Experimentally, Li (bcc, Im-3m) has a Young's modulus of 11 GPa (298 K). Experimentally, Li (β (bcc, A2), Im-3m) has a shear modulus of 4.2 GPa.
Q: What does BLYP give for Li in I4/mmm?
A: The DOS within ~0.2 eV of EF is 0.500 states/eV per atom, the average vF is 7.885 10⁵ m/s, the GH is 5.68 GPa, the Young's modulus E in the Hill approximation is 14.98 GPa, the elastic stiffness coefficient c11 is 26.27 GPa and the elastic stiffness coefficient c12 is 2.90 GPa.

Task: estimate the HSE06 result for monoclinic ordered Ta0.25Nb0.75CoP in Pm, #6.
Answer: calculated electronic band gap 0.0 eV

Q: What does PBEsol give for orthorhombic titanium tungsten oxide (TiWO5) in Pmc2_1, #26 (ε_[100] = +1.5%, uniaxial) (remark: doubtful)?
A: The harmonic mean of the directional hole effective masses is 4.648 m₀.

Experimentally, unstrained Nb2O5 (C2/m) has a volume of 14.64 Å³/atom (diffraction).
Q: What does HSE06 give for R-diniobium pentoxide (-1% equibiaxial strain in (010))?
A: The V/N is 14 Å³/atom.

Q: What does PBEsol give for Li2SnGeTe4 in Cm?
A: The electron effective mass m* is 0.37 m₀.

Task: estimate the PBEsol result for TiIrCuIn in F-43m (-1.6% biaxial strain in the (111) plane).
Answer: V/N 15 Å³/atom

Task: estimate the HSE06 result for trigonal Pd2TeSe6 in P-31m, #162 (remark: without LO-TO splitting).
Answer: top zone-centre optical mode 225 cm^-1

Task: estimate the TM result for rhombohedral Sc4RuCu2Zn intermetallic in R-3m, #166 (lattice parameters set to Sc4RuPd2Zn values).
Answer: DOS within ~0.2 eV of EF 0.687 states/eV per atom

Task: estimate the r²SCAN result for Sc4GaC2Pb in P-6m2.
Answer: calculated density 5.546 g/cm³, mean nearest-neighbor separation 2.495 Å, a 3.359 Å, c 14.73 Å and mean distance between the lead site and the 12 closest atoms 3.302 Å

Task: estimate the HSE06 result for cubic Ta6PdPt intermetallic in Pm-3, #200.
Answer: calculated electronic band gap 0.0 eV

Task: estimate the MACE-MPA-0 (machine-learned potential) result for trigonal Ti3VC2P2 in P-3m1, #164 (ε_[0001] = +2.4%, uniaxial).
Answer: V/N 12 Å³/atom

Task: estimate the rVV10 result for rhombohedral C4Cl3CoO4Pb in R3, #146 (lattice parameters set to C4Cl3CoO4Sn values).
Answer: calculated electronic band gap 1.5 eV

Q: What does r²SCAN give for cubic NbCu7 intermetallic in Fm-3m, #225?
A: The magnetization M is 0.2 μB/atom.

Task: estimate the HSEsol result for Ba2GaAgO4 in P4/mmm (on the lattice of Ba2ScAgO4).
Answer: calculated electronic band gap 2.2 eV

Q: What does r²SCAN give for tetragonal lead ruthenium tantalum oxide (Pb2RuTaO6) in P4/mmm, #123 (at a pressure of 10 GPa)?
A: The DOS within ~0.2 eV of EF is 0.206 states/eV per atom, the spin polarization near the Fermi level is -90.93 % and the largest local magnetic moment (spin contribution) is 0.774 μ_B.

Task: estimate the PBEsol result for monoclinic YLuH2O2S2 in Pm, #6.
Answer: enthalpy of formation -2.1 eV/atom

Q: What does PBEsol give for Ti2BiAs in R-3m (on the lattice of Zr2BiAs)?
A: The bulk elastic modulus is 48 GPa.

Task: estimate the mBJ result for orthorhombic Cs4Ag2AsBi in Amm2, #38.
Answer: harmonic mean of the directional hole effective masses 1.771 m₀

Task: estimate the LAK result for PdNiSn2 in P4mm (+3% biaxial strain in the (001) plane).
Answer: DOS within ~0.2 eV of EF 0.386 states/eV per atom and average vF 5.945 10⁵ m/s

Q: What does HSE06 give for trigonal Sn3S4Te2 in P-3m1, #164 (lattice parameters set to Ti3S4Te2 values)?
A: The calculated electronic band gap is 0.0 eV.

Q: What does PET-OMat-S (machine-learned potential) give for monoclinic La3Ga4Sn2 intermetallic in C2/m, #12?
A: The enthalpy of formation is -0.7 eV/atom.

Experimentally, WSSe (P3m1) has an optical gap of 1.84 eV (film, 1 layer, photoluminescence band centre).
Q: What does HSE06 give for hexagonal WSSe in P-6m2, #187 (+1% biaxial strain parallel to (0001), zero out-of-plane strain)?
A: The calculated electronic band gap is 0.9 eV.

Q: What does r²SCAN give for hexagonal tantalum iron antimonide (TaFeSb) in P6_3mc, #186?
A: The electron effective mass m* is 1.26 m₀.

Q: What does r²SCAN give for orthorhombic silver tin indium telluride (AgSn2InTe4) in Imma, #74 (Imma configuration, 62% heteroatomic pairs)?
A: The enthalpy of formation is -0.2 eV/atom.